Calculated properties

We ran HISS on scheelite LaNbO4 (ε_biax = +1.6% in the (001) plane) and found that its calculated lowest direct band-gap energy E_dir is 6.714 eV, its strain energy per atom is 5.786 meV/atom and its mean in-plane normal stress in the tension-positive convention is 4.035 GPa. Experiment gives unstrained LaNbO4 (monoclinic fergusonite, C2/c) a band gap of 4.35 eV (powder, UV-vis diffuse reflectance).
We ran PET-OMat-S (machine-learned potential) on Mn4Pd4Ge (I4/mmm) (remark: not the ground state) and found that its bulk elastic modulus is 106 GPa.
When tetragonal TiCoAl2 (P4/mmm, tetragonal) is calculated with HSE06 (remark: doubtful: it includes the strain energy of another functional's geometry), the enthalpy of formation is -0.42 eV/atom.
When monoclinic GaAl2In2BAs6 (Cm, monoclinic) is calculated with HSE06, the enthalpy of formation is -0.29 eV/atom.
We ran HSE06 on cubic MgLiCuZn (F-43m, cubic) and found that its enthalpy of formation is -0.07 eV/atom.
We ran r2SCAN on GaAlN2 (Pmmn) (at 4 GPa) and found that its volume is 8.7 A^3/atom.
We ran PBEsol on trigonal In2GaTe2Se (P-3m1, trigonal) and found that its calculated band gap is 0.00 eV.
We ran LAK on orthorhombic Sc2TiRu3Si3 (Amm2, orthorhombic) and found that its volume is 15.3 A^3/atom.
We ran r2SCAN on orthorhombic GaIn4N5 (Imm2, orthorhombic) and found that its lattice parameter a is 3.453 angstrom, its b is 17.36 angstrom, its cell length c is 4.898 angstrom, its ρ_calc is 6.775 g/cc, its mean nearest-neighbor separation is 2.077 angstrom and its N–neighbour distance averaged over the 4 closest atoms is 2.123 angstrom.
We ran r2SCAN on BaZrCo2 (P4/mmm) and found that its volume is 20.9 A^3/atom.
When tetragonal ZrTiAg2Si4 (P4mm, tetragonal) is calculated with PBEsol, the bulk resistivity at room temperature is 36.2 uOhm cm.
When monoclinic Pb4STe3 (C2/m, monoclinic) (under uniaxial strain of -1.5% in the [010] direction) is calculated with GFN1-xTB (tight binding), the volume is 27.9 A^3/atom.
When CdZn3SSe3 (P3m1) is calculated with MACE-MPA-0 (machine-learned potential), the minimum optical phonon frequency ω_min at the Γ point (imaginary modes negative) is 33.40 cm⁻¹.
When hexagonal VCrIr3Mn3 (P-6m2, hexagonal) is calculated with HISS (remark: doubtful: a missing or small moment may come from starting with too little spin, or none), the DOS within ~0.2 eV of E_F is 0.497 states/eV per atom.
We ran LDA on tetragonal HfTaSi2 (P4/mmm, tetragonal) and found that its DOS within ~0.2 eV of E_F is 0.609 states/eV per atom and its average Fermi velocity is 5.218 10⁵ m/s.
We ran GAM on CsNa2CuO2 (I4/mmm) and found that its bulk elastic modulus is 34 GPa.